DFT results

Crystal & Symmetry & Case & experimental value & Functional & Remark & Result \\
\hline
cubic NbC & - & -0.75% [001] uniaxial strain & - & GGA-PBEsol & - & DOS near E$_{F}$ (about ±0.2 eV) 0.360 states/eV per atom; mean magnitude of the group velocity on the Fermi surface 8.217 10⁵ m/s; direction-averaged Drude plasma frequency 7.609 eV; basal-plane Drude plasma energy ħω_p 7.589 eV; ω$_{p}$ ∥ c 7.650 eV; orientationally averaged ρλ figure of merit 7.049 10⁻¹⁶ Ω m² \\
CaAl2Si2 & P-3m1 & - & - & r2SCAN meta-GGA & - & DOS near E$_{F}$ (about ±0.2 eV) 0.097 states/eV per atom \\
V$_{3}$CdN & Pm$\bar{3}$m, #221 & - & - & GGA-PBEsol & - & DOS near E$_{F}$ (about ±0.2 eV) 1.427 states/eV per atom; Hill-averaged shear modulus G$_{H}$ 51.11 GPa; Hill-averaged Young's modulus 142.0 GPa; elastic modulus C$_{11}$ 268.3 GPa; elastic modulus C$_{12}$ 184.9 GPa; elastic modulus C$_{44}$ 58.55 GPa \\
PtGe & P63/mmc & on the lattice of PtSn & - & r2SCAN meta-GGA & - & DOS near E$_{F}$ (about ±0.2 eV) 0.508 states/eV per atom; mean magnitude of the group velocity on the Fermi surface 7.186 10⁵ m/s \\
Hf$_{2}$Ge & I4/mcm, #140 & at p = 6 GPa & - & GGA-PBEsol & - & DOS near E$_{F}$ (about ±0.2 eV) 0.381 states/eV per atom; direction-averaged Drude plasma frequency 3.864 eV; basal-plane Drude plasma energy ħω_p 3.025 eV; ω$_{p}$ ∥ c 5.146 eV; orientationally averaged ρλ figure of merit 17.42 10⁻¹⁶ Ω m²; ab-plane ρ × λ 25.79 10⁻¹⁶ Ω m² \\
WHfN$_{2}$ & P$\bar{6}$m2, #187 & - & - & r2SCAN meta-GGA & - & DOS near E$_{F}$ (about ±0.2 eV) 0.113 states/eV per atom; Hill-averaged shear modulus G$_{H}$ 208.6 GPa; Hill-averaged Young's modulus 512.3 GPa; elastic modulus C$_{11}$ 602.9 GPa; elastic modulus C$_{12}$ 183.3 GPa; elastic modulus C$_{13}$ 155.7 GPa \\
IrCuAl2 & P4/mmm & - & - & r2SCAN+SOC & - & DOS near E$_{F}$ (about ±0.2 eV) 0.252 states/eV per atom; mean magnitude of the group velocity on the Fermi surface 6.969 10⁵ m/s \\
hcp Zn & P6$_{3}$/mmc, #194 & - & - & r2SCAN meta-GGA & doubtful: the average over energy may be far from the value at the Fermi level itself, and can even change the other way & DOS near E$_{F}$ (about ±0.2 eV) 0.189 states/eV per atom \\
TaSiC$_{2}$ & P3m1, #156 & - & - & GGA-PBEsol & - & DOS near E$_{F}$ (about ±0.2 eV) 0.486 states/eV per atom; mean magnitude of the group velocity on the Fermi surface 3.339 10⁵ m/s; Hill-averaged shear modulus G$_{H}$ 100.3 GPa; Hill-averaged Young's modulus 259.2 GPa; elastic modulus C$_{11}$ 378.1 GPa; elastic modulus C$_{12}$ 125.8 GPa \\
NbTaMo$_{2}$ & Fm$\bar{3}$m, #225 & using the NbWMo$_{2}$ cell parameters & - & r2SCAN meta-GGA & - & DOS near E$_{F}$ (about ±0.2 eV) 0.553 states/eV per atom; direction-averaged Drude plasma frequency 8.361 eV; orientationally averaged ρλ figure of merit 6.587 10⁻¹⁶ Ω m² \\
TaGeSi & I4mm, #107 & - & - & revPBE & - & DOS near E$_{F}$ (about ±0.2 eV) 0.272 states/eV per atom; mean magnitude of the group velocity on the Fermi surface 7.787 10⁵ m/s \\
LiNiBC & P4/nmm, #129 & using the YNiBC cell parameters & - & DFT-LDA & - & DOS near E$_{F}$ (about ±0.2 eV) 0.670 states/eV per atom \\
Cr$_{3}$Sn & Pm$\bar{3}$n, #223 & - & - & GGA-PBEsol & - & DOS near E$_{F}$ (about ±0.2 eV) 0.923 states/eV per atom; Hill-averaged shear modulus G$_{H}$ 97.28 GPa; Hill-averaged Young's modulus 254.1 GPa; elastic modulus C$_{11}$ 366.3 GPa; elastic modulus C$_{12}$ 144.0 GPa; elastic modulus C$_{44}$ 89.00 GPa \\
In & I4/mmm, #139 & strained +1.5% in shear between [001] and [100] & - & r2SCAN meta-GGA & - & DOS near E$_{F}$ (about ±0.2 eV) 0.429 states/eV per atom; mean magnitude of the group velocity on the Fermi surface 15.69 10⁵ m/s; elastic strain energy 0.106 meV/atom; shearing stress (τ) 0.092 GPa \\
W$_{2}$Si$_{3}$ & I4/mmm, #139 & using the W$_{2}$Al$_{3}$ cell parameters & - & DFT-LDA & - & DOS near E$_{F}$ (about ±0.2 eV) 0.617 states/eV per atom \\
C15 YIr$_{2}$ & Fd$\bar{3}$m, #227 & - & - & DFT-LDA & - & DOS near E$_{F}$ (about ±0.2 eV) 0.594 states/eV per atom \\
WNbAlC & P$\bar{6}$m2, #187 & - & - & GGA-PBEsol & - & DOS near E$_{F}$ (about ±0.2 eV) 0.386 states/eV per atom; Hill-averaged shear modulus G$_{H}$ 130.5 GPa; Hill-averaged Young's modulus 323.2 GPa; elastic modulus C$_{11}$ 361.3 GPa; elastic modulus C$_{12}$ 89.78 GPa; elastic modulus C$_{13}$ 153.6 GPa \\
alpha-Ta$_{2}$C & P$\bar{3}$m1, #164 & at p = 3 GPa & - & GGA-PBEsol & - & DOS near E$_{F}$ (about ±0.2 eV) 0.230 states/eV per atom; mean magnitude of the group velocity on the Fermi surface 4.419 10⁵ m/s; direction-averaged Drude plasma frequency 3.625 eV; basal-plane Drude plasma energy ħω_p 3.500 eV; orientationally averaged ρλ figure of merit 22.45 10⁻¹⁶ Ω m²; ab-plane ρ × λ 24.04 10⁻¹⁶ Ω m² \\
LuS & Fm$\bar{3}$m, #225 & using the ScS cell parameters & - & r2SCAN meta-GGA & - & DOS near E$_{F}$ (about ±0.2 eV) 0.360 states/eV per atom; mean magnitude of the group velocity on the Fermi surface 10.69 10⁵ m/s; direction-averaged Drude plasma frequency 7.944 eV; orientationally averaged ρλ figure of merit 8.655 10⁻¹⁶ Ω m² \\
B2 MgAg & - & biaxial ε$_{∥}$ = +2.4%, (110) plane & - & r2SCAN meta-GGA & - & DOS near E$_{F}$ (about ±0.2 eV) 0.272 states/eV per atom; mean magnitude of the group velocity on the Fermi surface 13.23 10⁵ m/s; direction-averaged Drude plasma frequency 8.531 eV; orientationally averaged ρλ figure of merit 9.388 10⁻¹⁶ Ω m²; avg. in-plane stress (+ = tension) 2.933 GPa \\
Ag & - & - & shear modulus = 30 GPa (polycrystal, annealed, commercial purity), Young's modulus = 76 GPa (fcc), C11 = 122.2 GPa (single crystal), C12 = 93.4 GPa (fcc, 298 K) & GGA-PBE & - & DOS near E$_{F}$ (about ±0.2 eV) 0.274 states/eV per atom; mean magnitude of the group velocity on the Fermi surface 13.95 10⁵ m/s; Hill-averaged shear modulus G$_{H}$ 27.52 GPa; Hill-averaged Young's modulus 74.98 GPa; elastic modulus C$_{11}$ 110.5 GPa; elastic modulus C$_{12}$ 80.86 GPa \\
B19 WIr & Pmma & +1.5% biaxial strain in the (001) plane, other dimensions held & - & DFT-LDA & - & DOS near E$_{F}$ (about ±0.2 eV) 0.621 states/eV per atom; mean magnitude of the group velocity on the Fermi surface 5.796 10⁵ m/s \\
antifluorite Mg$_{2}$Sn & Fm$\bar{3}$m, #225 & - & shear modulus = 34.2 GPa (single crystal, isotropic average of measured single-crystal elastic constants), C11 = 82 GPa, C12 = 20.8 GPa (300 K), C44 = 36.6 GPa & GGA-PBEsol & - & DOS near E$_{F}$ (about ±0.2 eV) 0.080 states/eV per atom; Hill-averaged shear modulus G$_{H}$ 28.85 GPa; Hill-averaged Young's modulus 71.03 GPa; elastic modulus C$_{11}$ 76.80 GPa; elastic modulus C$_{12}$ 27.62 GPa; elastic modulus C$_{44}$ 32.10 GPa \\
MoGeSi & I4mm, #107 & - & - & GGA-PBE & - & DOS near E$_{F}$ (about ±0.2 eV) 0.137 states/eV per atom; direction-averaged Drude plasma frequency 2.188 eV; basal-plane Drude plasma energy ħω_p 2.028 eV; ω$_{p}$ ∥ c 2.476 eV; orientationally averaged ρλ figure of merit 56.12 10⁻¹⁶ Ω m²; ab-plane ρ × λ 63.27 10⁻¹⁶ Ω m² \\
B11 TiAg & P4/nmm, #129 & biaxially strained by +3% in the (001) plane, cell otherwise fixed & - & GGA-PBEsol & - & DOS near E$_{F}$ (about ±0.2 eV) 0.451 states/eV per atom; direction-averaged Drude plasma frequency 4.104 eV; basal-plane Drude plasma energy ħω_p 4.518 eV; ω$_{p}$ ∥ c 3.116 eV; orientationally averaged ρλ figure of merit 19.47 10⁻¹⁶ Ω m²; ab-plane ρ × λ 17.01 10⁻¹⁶ Ω m² \\
K & Im$\bar{3}$m, #229 & -1% [110] uniaxial strain & unstrained K (Im-3m): plasma energy = 3.84 eV (300 K, extrapolated from infrared, Drude fit from infrared) & DFT-LDA & - & DOS near E$_{F}$ (about ±0.2 eV) 0.662 states/eV per atom; mean magnitude of the group velocity on the Fermi surface 8.675 10⁵ m/s; direction-averaged Drude plasma frequency 4.700 eV; orientationally averaged ρλ figure of merit 19.16 10⁻¹⁶ Ω m²; elastic strain energy 0.055 meV/atom; tension-positive uniaxial stress -0.054 GPa \\
L12 YIn$_{3}$ & - & at p = 8 GPa & - & GGA-PBE & - & DOS near E$_{F}$ (about ±0.2 eV) 0.443 states/eV per atom \\
BaGe & Cmcm, #63 & using the BaSi cell parameters & - & GGA-PBE & - & DOS near E$_{F}$ (about ±0.2 eV) 0.382 states/eV per atom \\
NbRuPtTi & P4mm & - & - & GGA-PBE & doubtful & DOS near E$_{F}$ (about ±0.2 eV) 0.479 states/eV per atom \\
Rb$_{3}$As & P6$_{3}$/mmc, #194 & using the K$_{3}$As cell parameters & - & GGA-PBE & doubtful & DOS near E$_{F}$ (about ±0.2 eV) 0.047 states/eV per atom \\
Nb & - & at p = 4 GPa & - & vdW-DF-cx & - & DOS near E$_{F}$ (about ±0.2 eV) 1.509 states/eV per atom; mean magnitude of the group velocity on the Fermi surface 5.695 10⁵ m/s \\
Rb & Im$\bar{3}$m, #229 & at p = 8 GPa & - & r2SCAN meta-GGA & - & DOS near E$_{F}$ (about ±0.2 eV) 0.978 states/eV per atom; mean magnitude of the group velocity on the Fermi surface 5.282 10⁵ m/s \\